compound, space group, system, method, result, lab value
Cs2PdCl4, P4/mmm, -, MACE-MPA-0 (machine-learned potential), average volume per atom 39.8 A^3/atom, volume = 36.76 Å³/atom (diffraction)
cubic perovskite CsCdBr3, Pm-3m, -, LDA, arithmetic mean of the Voigt and Reuss shear moduli 15.66 GPa; isotropic Young's modulus in the Voigt–Reuss–Hill (VRH) scheme 40.71 GPa; C11 64.26 GPa; C12 18.71 GPa; C44 12.14 GPa, "CsCdBr3 (hexagonal, P63/mmc): shear modulus = 7.7 GPa (G66 component)"
ordered MoSe0.5S1.5, -, isolated sheet, PW91, me* 0.52 m_0, -
NbAlSr2O6, No. 123, on the lattice of Sr2ScNbO6, PBEsol, computed energy gap 0.75 eV, -